tetragonal N3Nb2Ti (I4/mmm), +2% [110] uniaxial strain
functional: PBE
a-axis length: 3.118 Å
cell length c: 13.04 Å
density ρ: 7.224 g/cm3
mean distance to the closest neighbouring atom: 2.144 Å
smallest first-neighbour distance of nitrogen: 2.107 Å
longest N–neighbour distance in the first coordination sphere: 2.231 Å

trigonal CoCuIn3 (P3m1)
functional: PBE
C33: 182.5 GPa
C44: 44.06 GPa
Poisson's ratio (Hill): 0.292
polycrystalline P-wave velocity: 4.170 km/s
polycrystalline transverse sound velocity: 2.259 km/s
θD from the mean sound velocity: 281.2 K

monoclinic PbSnZn2 (Pm)
functional: PBEsol
density of states N(E) averaged over approximately EF ± 0.2 eV: 0.399 states/eV per atom
average Fermi velocity: 11.18 10⁵ m/s

Cs2AgSbCl6 double perovskite (Fm-3m), +3% biaxial strain in the (001) plane, other dimensions held
functional: HSE06@PBE
calculated minimum direct band gap: 3.317 eV

monoclinic CrO2Pt (C2/m)
functional: PET-OMat-S (machine-learned potential)
remark: doubtful
θD from the mean sound velocity: 426.1 K

zeta′-Ag2Ga
functional: PBE
average volume per atom: 17.4 A^3/atom

quicklime
functional: GW (G₀W₀@PBE)
calculated minimum direct band gap: 6.186 eV
experiment: smallest direct gap 6.88 eV (NaCl structure, 2 K, at X)

hexagonal BiCaHg (P-62m)
functional: MACE-MPA-0 (machine-learned potential)
minimum optical phonon frequency ω_min at the Γ point (imaginary modes negative): -26.76 cm-1

orthorhombic In5Pb3 (C222)
functional: r2SCAN
average volume per atom: 28.4 A^3/atom

monoclinic Co2GeSi (P2_1), sheared by +3% between the [001] and [010] axes
functional: PET-OMat-S (machine-learned potential)
ΔE vs. the undeformed cell: 3.270 meV atom⁻¹
shearing stress: 2.972 GPa

gold monobromide, atomically thin sheet
functional: HSEsol
ionization energy: 6.04 eV

rhombohedral C7Si6Sn (R3m), at p = 4 GPa
functional: GFN1-xTB (tight binding)
average volume per atom: 11.3 A^3/atom

cubic CoFePd2 (Fm-3m), fixed FeCoMn2 cell
functional: PBEsol
total magnetic moment per atom: 1.24 μ_B/atom

monoclinic NbRe3 (P2/m)
functional: PBEsol
ΔEf: 0.04 eV per atom

tetragonal Bi3Eu (P4/mmm), +1.5% (001) biaxial strain
functional: AM05+U
density of states N(E) averaged over approximately EF ± 0.4 eV: 0.546 states/eV per atom
highest spin magnetic moment among all atomic sites: 6.767 μB

K2TaNbO6 (P4/mmm), +2% biaxial strain in the (001) plane
functional: PET-OMat-S (machine-learned potential)
ΔE vs. the undeformed cell: 13.25 meV atom⁻¹
mean biaxial stress (tension positive): 7.681 GPa

Sr3Ni2O5 (Immm), +2.4% biaxial strain in the (100) plane, other dimensions held
functional: PBE
density of states N(E) averaged over approximately EF ± 0.2 eV: 0.534 states/eV per atom
spin polarization near EF: -63.30 %
highest spin magnetic moment among all atomic sites: 0.351 μB
ΔE vs. the undeformed cell: 13.26 meV atom⁻¹
mean biaxial stress (tension positive): 6.048 GPa

tetradymite-type Sb2SeTe2, +2.4% [0001] uniaxial strain
functional: PBE+D3(BJ)
calculated energy gap: 0.00 eV
experiment: unstrained Sb2SeTe2 (R-3m): band gap 0.34 eV (296 K, optical transmission)

tetragonal lithium hexafluoromanganate(IV) (P-42_1m)
functional: PBEsol
ΔEf: -2.43 eV per atom

SSeZr, atomically thin sheet
functional: r2SCAN
remark: doubtful
conduction band minimum below the vacuum level: 5.08 eV

orthorhombic tungsten triselenide (Pbca)
functional: PBE
average volume per atom: 33.4 A^3/atom

GaAl2P2As (P3m1)
functional: PBEsol
calculated minimum direct band gap: 1.626 eV

tetragonal CoCu (I4_1/amd)
functional: PBE
density of states N(E) averaged over approximately EF ± 0.2 eV: 0.982 states/eV per atom
average Fermi velocity: 2.839 10⁵ m/s
spin polarization near EF: -67.09 %
highest spin magnetic moment among all atomic sites: 1.630 μB
unscreened plasma energy averaged over polarisation directions: 6.150 eV
bare in-plane plasma frequency ωp,ab: 6.223 eV

BaAu2 (P6/mmm)
functional: r2SCAN
average volume per atom: 28.2 A^3/atom
experiment: volume 27.44 Å³/atom (diffraction)